First-principles data

SnInAg (P2/m, #10) by DFT-PBEsol → arithmetic mean of the Voigt and Reuss shear moduli 16.43 GPa, VRH-averaged elastic modulus E 45.28 GPa, Poisson's ratio ν_H in the Hill approximation 0.378, longitudinal wave speed c_L in a polycrystal 3.156 km/s, isotropic aggregate V_S 1.397 km/s, elastic Debye temperature θ_D 166.4 K
ZnMgCd4S6 (P1, #1) by DFT-r2SCAN → volume per atom 23.8 Å^3/atom
ordered Mg0.25Zn0.5Hg0.25S0.25Te0.75 (Pm, #6) by MACE-MPA-0 (machine-learned potential) → bulk modulus K 41 GPa
Zn3Zr2 (P4/mbm, #127), Zn_Zr⁰, 30-atom cell by DFT-HSE06 → density of states within about 0.4 eV of the Fermi energy 0.414 states/eV per atom
PdMoTi2(110) surface (Fm-3m, #225), 4.4 Å film by EV93 → E_vac − E_F 3.72 eV
GaCoV2 (P4/mmm, #123), Co_Ga⁰, 32-atom cell by DFT-r2SCAN → average outward displacement of the defect's nearest neighbors -0.049 Å, largest displacement of a host atom 0.087 Å
wurtzite-derived orthorhombic SnZnN2 (Pna21, #33) by DFT-r2SCAN → a-axis length 5.854 Å, b lattice parameter 6.738 Å, cell parameter along the c axis 5.480 Å, theoretical density 6.518 g/cm³, mean distance to the closest neighbouring atom 2.051 Å, shortest interatomic distance 2.047 Å [lab value: SnZnN2 (Pna21): a = 5.954 Å (film, synchrotron XRD, on the paper's own axes)]
ZnSrO2 (P3121, #152), V_O⁰, 36-atom cell by DFT-r2SCAN → largest displacement of a host atom 0.429 Å
SnGe7Si4 (Pm, #6) by WC (remark: doubtful: it includes the strain energy of another functional's geometry) → E_form 0.05 eV/atom
Ag3AsS4 (Pmn21), (100) surface, 15.5 Å film by MS0 → ionization potential (IP) 5.84 eV
Ni6In2N (P4/mmm), neutral Ni vacancy (13-fold site), 36-atom cell, from the pure elements by MS-B86bl (remark: doubtful: it includes the strain energy of another functional's geometry) → formation energy E_f 0.61 eV
Nb4Ta3 (I4/mmm, #139) by DFT-HSE06 → density of states within about 0.4 eV of the Fermi energy 1.154 states/eV per atom